Computed values

Formula  Space group  System  Theory  Result  experiment
hexagonal Cr3Al2N6  P6322  -  HSE06 hybrid DFT  calculated lowest direct bandgap 0.34 eV  -
orthorhombic Hg4SeS3  Pmn21  -  r²SCANh  calculated lowest direct bandgap 0.24 eV; density 7.61 g/cm³; decomposition energy ΔE_d (compound minus competing phases) 24 meV per atom  -
monoclinic GaBeB3O7  P21/m  -  HSE06 hybrid DFT  calculated lowest direct bandgap 6.95 eV; bandgap calculated with spin–orbit coupling (SOC) 6.80 eV; density 4.09 g/cm³; decomposition energy ΔE_d (compound minus competing phases) 40 meV per atom  -
YCrO4  I41/amd  -  HSE06 hybrid DFT  calculated lowest direct bandgap 2.33 eV; density 4.33 g/cm³; decomposition energy ΔE_d (compound minus competing phases) -14 meV per atom  -
tetragonal AuTlS2  P4bm  -  HSE06 hybrid DFT  calculated lowest direct bandgap 1.39 eV; density 7.35 g/cm³  -
hexagonal AgAlO2 (silver aluminate)  P63/mmc  -  HSE06 hybrid DFT  calculated lowest direct bandgap 4.09 eV; bandgap calculated with spin–orbit coupling (SOC) 2.87 eV; density 6.28 g/cm³; decomposition energy ΔE_d (compound minus competing phases) -32 meV per atom  AgAlO2 (Pna21): band gap 2.8 eV (powder)
Ba2Mo2O4(OH)F7  P1  -  HSE06 hybrid DFT  calculated lowest direct bandgap 5.26 eV; bandgap calculated with spin–orbit coupling (SOC) 5.16 eV  -
monoclinic Zn3TeS2  Cc  -  HSE06 hybrid DFT  calculated lowest direct bandgap 2.50 eV; bandgap calculated with spin–orbit coupling (SOC) 2.39 eV; density 4.74 g/cm³; decomposition energy ΔE_d (compound minus competing phases) 41 meV per atom  -
ZnGa2GeAs4  I-42m  -  HSE06 hybrid DFT  calculated lowest direct bandgap 1.12 eV; density 5.24 g/cm³  -
o-hafnium oxide  Pca21  -  HSE06 hybrid DFT  calculated lowest direct bandgap 6.34 eV; density 10.47 g/cm³; decomposition energy ΔE_d (compound minus competing phases) 24 meV per atom  HfO2 (phase not stated): smallest direct gap 5.9 eV, density 10.108 g/cm³ (X-ray diffraction)
rhombohedral BN (boron nitride)  R3m  -  HSE06 hybrid DFT  calculated lowest direct bandgap 9.19 eV  BN (hexagonal layered, P63/mmc): smallest direct gap 6.36 eV (film, 300 K, photocurrent excitation spectroscopy)
orthorhombic Al2Ca2SrN4  Pnna  -  r2SCAN meta-GGA  calculated lowest direct bandgap 2.60 eV  -
rhombohedral Ti3AlZn3LaO12  R-3  -  HSE06 hybrid DFT  calculated lowest direct bandgap 3.20 eV  -
triclinic ThCe2PbGe4O16  P1  -  HSE06 hybrid DFT  calculated lowest direct bandgap 2.36 eV  -
ThSi2N4  Pnma  -  HSE06 hybrid DFT  calculated lowest direct bandgap 1.62 eV  -
monoclinic CdCu2SiS4  Pc  -  HSE06 hybrid DFT  calculated lowest direct bandgap 2.55 eV; bandgap calculated with spin–orbit coupling (SOC) 2.54 eV  CdCu2SiS4 (orthorhombic, Pmn21): band gap 2.45 eV
rhombohedral Li12Ge2S5  R-3m  -  r²SCANh  calculated lowest direct bandgap 1.79 eV; bandgap calculated with spin–orbit coupling (SOC) 1.21 eV; density 2.13 g/cm³; decomposition energy ΔE_d (compound minus competing phases) 10 meV per atom  -
orthorhombic W3Bi2O12  Pca21  -  HSE06 hybrid DFT  calculated lowest direct bandgap 3.48 eV; bandgap calculated with spin–orbit coupling (SOC) 3.41 eV  -
orthorhombic TlBr2Cl  Pnna  -  HSE06 hybrid DFT  calculated lowest direct bandgap 2.26 eV; bandgap calculated with spin–orbit coupling (SOC) 2.14 eV  -
CuInSeS  I212121  -  HSE06 hybrid DFT  calculated lowest direct bandgap 0.98 eV; bandgap calculated with spin–orbit coupling (SOC) 0.94 eV  CuInSeS (I-42d): band gap 1.25 eV (powder, diffuse reflectance); CuInSeS (alloy, I-42d): band gap 1.2 eV
CsTl(SO4)2  P-3  no spin  r²SCAN+U  calculated lowest direct bandgap 3.24 eV  -
orthorhombic Sn2O3 (tin sesquioxide)  Iba2  -  HSE06 hybrid DFT  calculated lowest direct bandgap 2.53 eV; bandgap calculated with spin–orbit coupling (SOC) 2.29 eV  -
tetragonal MgAg2SiSe4  I-42m  -  HSEsol  calculated lowest direct bandgap 1.79 eV; bandgap calculated with spin–orbit coupling (SOC) 1.71 eV; density 4.95 g/cm³; decomposition energy ΔE_d (compound minus competing phases) 30 meV per atom  -
orthorhombic Sr4Ba3O7  Immm  -  HSE06 hybrid DFT  calculated lowest direct bandgap 3.86 eV  -